Calculated properties

Formula & Symmetry & Case & Method & Remark & Result & lab value \\
\hline
AuMnO$_{2}$ & C2/m & - & WC & not the ground state & total magnetic moment per atom 0.99 μB/atom & - \\
rhombohedral BaBiO$_{3}$ & R-3 & +0.75% biaxial strain in the (11-20) plane & r2SCAN+rVV10 & doubtful: the cells may differ in a second way, such as a distortion that only some of them made, so their differences needn't come from the stated change & strain energy -0.636 meV/atom & - \\
Ga$_{5}$AlN$_{2}$As$_{4}$ & P3m1 & - & HISS & - & V/N 18.4 Å³/atom & - \\
stannite-type Cu$_{2}$ZnSnS$_{4}$ & - & - & PBEsol & doubtful: differences from other cells or methods may come from unequal k-meshes, smearings or other settings & average lattice thermal conductivity at 300 K 13.27 W m⁻¹ K⁻¹; κ$_{L}$ (⊥ c, 300 K) 13.75 W m⁻¹ K⁻¹; c-axis phonon thermal conductivity κ$_{ph}$ at T = 300 K 12.30 W m⁻¹ K⁻¹; κ$_{l}$,avg (300 K, no isotope scattering) 13.56 W m⁻¹ K⁻¹ & thermal conductivity = 3 W/(m K) (300 K, measured total conductivity of a poor electrical conductor) \\
BaGa$_{6}$ & P4/mmm & - & LDA & doubtful: it includes the strain energy of another functional's geometry & formation energy per atom -0.27 eV/atom & - \\
zinc-blende InSb & - & +2% uniaxial strain along [110], other dimensions held & LDA & - & strain energy 3.128 meV/atom; applied uniaxial stress (σ > 0 for tension) 1.537 GPa & - \\
WF3 & C2/m & - & rVV10 & - & calculated energy gap 0.51 eV & - \\
In$_{2}$S$_{2}$Se & Cc & - & PET-OMat-S (machine-learned potential) & - & bulk modulus B$_{0}$ 18 GPa & - \\
Cs$_{2}$SrCdCl$_{6}$ & Fm-3m & - & TASK & doubtful & direction-averaged hole mass m$_{h}$ (harmonic mean) 2.192 mₑ & - \\
Cd4SSeTe2 & P3m1, No. 156 & - & PBEsol & - & V/N 30.1 Å³/atom & - \\
V4AuAlC2 & P-6m2 & - & PET-OMat-S (machine-learned potential) & - & V/N 12.3 Å³/atom & - \\
Zr2Ta2CN & P2/m & - & PBEsol & - & DOS near E$_{F}$ (about ±0.2 eV) 0.547 states/eV per atom; G$_{VRH}$ 87.37 GPa; E$_{VRH}$ 228.4 GPa; direction-averaged Drude plasma frequency 3.384 eV; direction-averaged ρλ 15.32 10⁻¹⁶ Ω m²; ν$_{VRH}$ 0.307 & - \\
Mg$_{2}$Cd$_{3}$O$_{5}$ & Imm2 & - & LDA & - & calculated energy gap 0.40 eV & - \\
orthorhombic CuGeO3 & Pmma & - & LDA & not the ground state & largest atomic spin magnetic moment 0.000 μ_B & - \\
Al$_{5}$As$_{3}$Sb$_{2}$ & Imm2 & +1% biaxial strain in the (001) plane & SCAN & - & calculated energy gap 0.98 eV & - \\
Ta$_{3}$Nb$_{3}$C$_{4}$ & Amm2 & - & PBEsol & - & aggregate compressional wave velocity V$_{P}$ 6.400 km s⁻¹; shear sound speed (polycrystalline) 3.585 km s⁻¹; elastic-constant Debye temperature T$_{D}$ 521.5 K & - \\
Sc$_{9}$Hf$_{2}$Zr & Immm & -2.25% uniaxial strain along [010], other dimensions held & rev-vdW-DF2 & - & DOS near E$_{F}$ (about ±0.4 eV) 1.534 states/eV per atom & - \\
CaRhO$_{6}$Br & P312 & - & SevenNet-0 (machine-learned potential) & - & G$_{VRH}$ 33.18 GPa; E$_{VRH}$ 87.27 GPa; elastic constant C$_{11}$ 164.4 GPa; elastic constant C$_{12}$ 86.95 GPa; elastic constant C$_{13}$ 44.28 GPa; elastic constant C$_{33}$ 86.53 GPa & - \\
Mg$_{3}$BN$_{3}$ & P6$_{3}$/mmc & +1.6% biaxial strain in the (10-10) plane & r2SCAN & - & calculated minimum direct band gap 1.823 eV & - \\
trigonal GeSb$_{4}$Te$_{7}$ & - & +1.6% uniaxial strain along [1-100] & r2SCAN+rVV10 & without LO-TO splitting & top zone-centre optical mode 172 cm⁻¹ & - \\
rhombohedral LaFeO$_{3}$ & R-3c & +1.2% biaxial strain in the (0001) plane & r2SCAN & - & strain along the (0001) plane normal -0.846 % & - \\
SrAlGaB$_{2}$O$_{7}$ & R3 & +3% biaxial strain in the (0001) plane, other dimensions held & r2SCAN & - & strain energy 18.65 meV/atom; mean in-plane stress σ$_{∥}$ (positive = tensile) 6.604 GPa & - \\
RbK3Na4S4 & I4mm & +5.4% shear strain between [100] and [001] & r2SCAN & without LO-TO splitting & top zone-centre optical mode 245 cm⁻¹ & - \\
Ba$_{2}$CuO$_{3}$ & Immm & +1.5% biaxial strain in the (001) plane & r2SCAN & - & lattice parameter along the a axis 3.858 angstrom; b lattice parameter 4.179 angstrom; cell length c 12.91 angstrom; D$_{calc}$ 6.164 g cm⁻³; avg. NN distance r$_{NN}$ 2.191 angstrom; distance from oxygen to the closest atom in its first coordination shell 1.902 angstrom & - \\